r2SCAN+rVV10 run on CaMg5(CO3)(PO4)3(OH) (P-1) finished: volume = 10.5 Å³ per atom [measured: volume 10.72 Å³/atom (diffraction)]
r²SCAN run on Sc3Cu8Ga (R3m) finished: volume = 14.2 Å³ per atom
r2SCAN+rVV10 run on LaYCu2Bi4 (P4mm) finished: volume = 25.3 Å³ per atom
r²SCAN run on SrAg2BiF8 (P-1) finished: volume = 15.1 Å³ per atom
r2SCAN+rVV10 run on Pb7TeBr12 (R-3) finished: volume = 38.0 Å³ per atom
r2SCAN+rVV10 run on Th2H2TeSe2 (R-3m) finished: volume = 23.1 Å³ per atom
r2SCAN+rVV10 run on KVBr2F4 (C2/m) finished: volume = 19.6 Å³ per atom
r2SCAN+U run on RbNp(AsO4)2 (R-3) finished: volume = 17.5 Å³ per atom